Simulation summary

Task: estimate the PBE+D3(BJ) result for a sheet of CdSn3O4 (space group Amm2) (1 layer).
Answer: cleavage energy E_cl 0.56 J/m2

Q: What does DFT (PBEsol) give for orthorhombic NiGe (space group Pnma)?
A: The unit-cell parameter a is 5.323 Å, the b-axis lattice constant is 3.427 Å, the c is 5.741 Å, the ρ is 8.330 g cm⁻³, the mean nearest-neighbor separation is 2.323 Å and the shortest interatomic contact is 2.323 Å.
As measured, it has a = 5.4, b = 3.45, c = 5.85 Å (powder, X-ray diffraction, on the paper's own axes).

Q: What does DFT-LDA give for PdCo2S4 (space group Fd-3m)?
A: The average volume per atom is 14.6 Å³/atom.

Q: What does DFT (PBE) give for an As-for-Ge substitution in cubic cobalt monogermanide (1 of 16 replaced)?
A: The unit-cell parameter a is 4.640 Å, the average nearest-neighbor distance at the 13-coordinate dopant site is 2.671 Å and the volume change per atom is 0.254 %.

Q: What does PBE+D3 give for the CaCd2As2(11-20) surface (space group P-3m1) (8.9 Å slab)?
A: The theoretical VBM–CBM gap is 0.40 eV.

Q: What does DFT (PBE) give for the ferroelectric orthorhombic hafnium dioxide(100) surface (7.9 Å slab)?
A: The E_vac − E_VBM is 7.05 eV.

Q: What does PBEsol+D3 give for the alpha-quartz germanium oxide(0001) surface (5.6 Å slab)?
A: The E_vac − E_VBM is 8.07 eV.

Q: What does PET-OMat-S (machine-learned potential) give for RuCoPt3Al5 (space group Amm2)?
A: The formation energy per atom is -0.85 eV atom⁻¹.

Task: estimate the DFT-LDA result for the Ca4PSbO(100) surface (space group I4mm) (9.1 Å slab).
Answer: electron affinity χ 1.81 eV

Task: estimate the DFT (PBEsol) result for the (001) surface of aluminum arsenide (AlAs) (space group Pa-3) (10.4 Å slab).
Answer: electron affinity χ 4.20 eV
As measured, AlAs (zincblende, F-43m) has an electron affinity of 3.5 eV (298 K).

Q: What does DFT (PBEsol) give for the neutral Te vacancy in a sheet of germanium monotelluride (GeTe) (supercell size: 36 atoms)?
A: The theoretical largest spacing between adjacent energy levels near the Fermi level is 0.208 eV and the theoretical electronic gap between occupied and empty levels is 0.208 eV.

Q: What does r2SCAN meta-GGA give for the neutral O vacancy (3-fold site) in InMnO3 (space group P6_3/mmc) (relative to the pure elements, supercell of 30 atoms) (remark: not the ground state; doubtful: it includes the strain energy of another functional's geometry)?
A: The ΔE_f is 3.98 eV.